First-principles data

Al2In2NP2As in #6 was studied in MACE-MPA-0 (machine-learned potential), where its volume equals 21.0 A^3/atom.
Within MS-B86bl, RbScO2 in #194 (under 3 GPa pressure) is found to have a volume of 14.8 A^3/atom. In the lab, RbScO2 (P63/mmc) at ambient pressure shows a volume of 14.63 Å³/atom (diffraction).